orthorhombic InMn2TlTe4 (Ima2) by r2SCAN+rVV10 → crystallographic density Dx 5.47 g/cm^3, energy relative to competing phases 80 meV/atom, E_coh per atom 3.18 eV/atom
tetragonal GaZn2BiAg2Te2O12 (I41/acd) by r2SCAN → average volume per atom 12.8 A^3/atom
trigonal LaSbSiO6 (P-31c) by r2SCAN → net spin moment 0.00 μB/atom
monoclinic Hf5MgN6 (C2/m) by r2SCAN → crystallographic density Dx 12.19 g/cm^3, energy relative to competing phases 22 meV/atom, E_coh per atom 7.08 eV/atom, D(EF) 0.23 per eV per atom
trigonal Ga2InLi2Si2As (P3m1) by r2SCAN+rVV10 → net spin moment 0.00 μB/atom
monoclinic digallium pentatelluride (P21/c) by r2SCAN+rVV10 → crystallographic density Dx 5.51 g/cm^3, energy relative to competing phases 51 meV/atom, E_coh per atom 2.89 eV/atom [expt.: Ga2Te5 (tetragonal, I4/m): density = 5.85 g/cm³ (single crystal, directly measured density)]
orthorhombic cadmium titanium oxide (Pnma) by r2SCAN → average volume per atom 11.0 A^3/atom [expt.: CdTiO3 (Pna21): volume = 11.03 Å³/atom (diffraction)]
La2RhSi3 (P6/mmm) by r2SCAN → crystallographic density Dx 5.93 g/cm^3, energy relative to competing phases -60 meV/atom, E_coh per atom 5.54 eV/atom, D(EF) 0.35 per eV per atom
orthorhombic AlInF4 (Pmc21) by an optimally tuned hybrid (PBE-based) → tuned SR EXX fraction 47.9 %, spatial spread of the Wannier orbital on which the hybrid functional is tuned 4.24 Å²
monoclinic InSb2Se2S2Cl (C2/m) by r2SCAN+rVV10 → net spin moment 0.00 μB/atom
monoclinic FeCa4O5 (C2/m) by PBEsol+U → optical permittivity ε_opt 4.15, frequency of the lowest-lying optical mode -211 1/cm, highest zone-centre vibrational frequency including the LO shift 564 1/cm
tetragonal Ir2TiZrAs2 (P-4m2) by HSE06 → calculated min. direct gap 1.42 eV, crystallographic density Dx 10.41 g/cm^3, energy relative to competing phases 12 meV/atom
tetragonal AuAg2Ge2Si3P6 (I-42m), (101) surface by r2SCAN (remark: may be polar) → specific surface energy 0.98 J/m2
hexagonal BeScB (P63/mmc) by r2SCAN → Young's modulus E 256 GPa
monoclinic AuGeSiP3 (Cc), (010) surface by r2SCAN+rVV10 → VBM depth below vacuum 4.94 eV
orthorhombic SnNa2BrCl3 (Imm2) by r2SCAN → average volume per atom 27.9 A^3/atom